Computed values

- triclinic C₅H₁₃N₃O₃ (P-1), (001) plane strained biaxially by +2%, remaining dimensions unchanged: HSE06+D3(BJ) calculated band gap 5.72 eV
- C10F8 (P21/c), at 1 GPa: r²SCAN+D3(BJ) (remark: doubtful) harmonic mean of the directional hole effective masses 7.272 m₀
- HfSn₃Se₈ (hafnium tin selenide), atomically thin sheet: DFT (PBEsol) E_vac − EF 5.79 eV
- tetragonal Nb₅Si₃ (niobium silicide) (I4/mcm), +3% axial strain in the [100] direction: hybrid DFT (HSE06) cell volume per atom 16.2 A^3/atom [experiment: unstrained Nb5Si3 (I4/mcm): volume 16.03 Å³/atom (diffraction)]
- orthorhombic Ti-Cu compound TiCu₂ (Cmcm), +1.5% axial strain in the [001] direction: hybrid DFT (HSE06) calculated band gap 0.00 eV
- orthorhombic Fe-Mn compound FeMn (Pmma): revTPSS (remark: doubtful: it includes the strain energy of another functional's geometry) formation energy from the elements 0.05 eV/atom
- cubic Mo-Mn-Co-Zn compound MoMnCoZn (F-43m): RPA@PBEsol (remark: doubtful: it includes the strain energy of another functional's geometry) formation energy from the elements 0.08 eV/atom
- orthorhombic Ta-Fe-Ir compound Ta₂FeIr₃ (Cmmm): PBEsol+DMFT calculated band gap 0.00 eV
- trigonal Y₂CF₂ (P-3m1): DFT (PBEsol) G_VRH 72.22 GPa, aggregate Young's modulus Y (VRH) 180.6 GPa, elastic stiffness coefficient c11 229.8 GPa, elastic stiffness coefficient c12 77.70 GPa, elastic stiffness coefficient c13 81.78 GPa
- hexagonal Ca-La-Zn compound CaLa₂Zn₆ (P6/mmm): DFT (PBEsol) density of states within about 0.2 eV of the Fermi energy 0.746 states/eV per atom
- Ni3N (P6322), +1% uniaxial strain along [1-100]: DFT (PBEsol) cell volume per atom 9.5 A^3/atom
- tetragonal La₂Pt₄Al₃Si (lanthanum platinum aluminum silicide) (P-4m2): DFT (r2SCAN) density of states within about 0.2 eV of the Fermi energy 0.533 states/eV per atom
- tetragonal Ta-Sn compound TaSn (I4/mmm): DFT (r2SCAN) cell volume per atom 22.5 A^3/atom
- monoclinic Mn-Zn-Sn compound Mn₆ZnSn (Pm), under 4 GPa pressure: DFT (r2SCAN) (remark: doubtful: the cell isn't fully relaxed) cell volume per atom 14.3 A^3/atom
- YCrPt6 (P4/mmm): DFT (LDA) elastic stiffness coefficient c13 191.3 GPa, elastic stiffness coefficient c33 334.4 GPa, elastic stiffness coefficient c44 108.2 GPa, maximum spin magnetic moment on a single atom 2.439 μB, orbital moment m_orb of the most strongly magnetic element 0.146 μB, ν (Hill average) 0.336
- delafossite CuInO₂, [0001], [11-20] shear strain component = +1.12%: hybrid DFT (HSE06) me* 0.46 m₀
- tetragonal HfMgTi₂Sb₂ (hafnium magnesium titanium antimonide) (I4mm), at the lattice parameters of HfMgTi₂Bi₂: DFT (r2SCAN) incompressibility 67 GPa
- rhombohedral CuTePSe (R3m): DFT (LDA) (remark: doubtful: it includes the strain energy of another functional's geometry) formation energy from the elements 0.18 eV/atom
- Cs2InCl5 (P4/mmm): SevenNet-l3i5 (machine-learned potential) elastic stiffness coefficient c44 3.12 GPa, ν (Hill average) 0.294, longitudinal wave speed cL in a polycrystal 2.190 km/s, aggregate shear-wave velocity VS 1.183 km/s, Debye temperature from elastic constants 116.5 K
- monoclinic GaCl₃ (gallium chloride) (P2₁/c), under 8 GPa pressure: rev-vdW-DF2 harmonic mean of the directional hole effective masses 1.286 m₀
- Sn6SiO8 (F-43m): DFT (PBEsol) formation energy from the elements -1.63 eV/atom
- orthorhombic NbZr₂C₂ (niobium zirconium carbide) (Immm): DFT (r2SCAN) incompressibility 183 GPa
- rhombohedral K-Cu-Bi compound K₅CuBi₂ (R-3m): DFT (PBEsol) cell volume per atom 36.6 A^3/atom
- monoclinic Ag₄AlGaB₂S₈ (C2): DFT (PBEsol) formation energy from the elements -0.47 eV/atom